{"formula": "BaMnS₄", "sg": "No. 122", "xc": "r²SCAN", "volume per atom [Å^3/atom]": 27.1}
{"formula": "Ba5Ni5F29", "sg": "P1", "xc": "r²SCAN+U", "volume per atom [Å^3/atom]": 13.9}
{"formula": "Co₂PdSe₁₂Ta₄", "sg": "No. 12", "xc": "r²SCAN+rVV10", "volume per atom [Å^3/atom]": 21.4}
{"formula": "AsGaNi₄", "sg": "No. 31", "case": "without spin polarization", "xc": "r²SCAN", "volume per atom [Å^3/atom]": 11.6}
{"formula": "CsNaSn2", "sg": "P21/c", "xc": "r²SCAN", "volume per atom [Å^3/atom]": 43.1}
{"formula": "Cs₂Te₃Ti", "sg": "No. 63", "xc": "GGA-PBE", "volume per atom [Å^3/atom]": 53.4}
{"formula": "Cs₂Pd₃Se₄", "sg": "No. 69", "xc": "GGA-PBE", "volume per atom [Å^3/atom]": 31.0}
{"formula": "Ga₂Ru", "sg": "No. 180", "case": "without spin polarization", "xc": "r²SCAN", "volume per atom [Å^3/atom]": 14.0}
{"formula": "Au₂Ba", "sg": "No. 191", "experiment": "volume 27.44 Å³/atom (diffraction)", "xc": "r²SCAN", "volume per atom [Å^3/atom]": 28.4}
{"formula": "LiO₄RhTi", "sg": "No. 46", "case": "without spin polarization", "xc": "r²SCAN", "volume per atom [Å^3/atom]": 10.5}
{"formula": "CN₄Th₂", "sg": "No. 164", "xc": "r²SCAN+rVV10", "volume per atom [Å^3/atom]": 16.2}
{"formula": "CsGdSr₂Te₄", "sg": "No. 139", "xc": "r²SCAN+rVV10", "volume per atom [Å^3/atom]": 38.5}
{"formula": "Fe2F7", "sg": "Imma", "xc": "r²SCAN+U", "volume per atom [Å^3/atom]": 13.7}
{"formula": "Dy3Mg6Ge5", "sg": "R-3m", "xc": "r²SCAN", "volume per atom [Å^3/atom]": 21.9}
{"formula": "Ga₂Gd", "sg": "No. 191", "experiment": "volume 21.30 Å³/atom (diffraction)", "xc": "r²SCAN", "volume per atom [Å^3/atom]": 21.3}
{"formula": "trivanadium heptaoxide", "sg": "No. 176", "xc": "PBE+U", "volume per atom [Å^3/atom]": 16.1}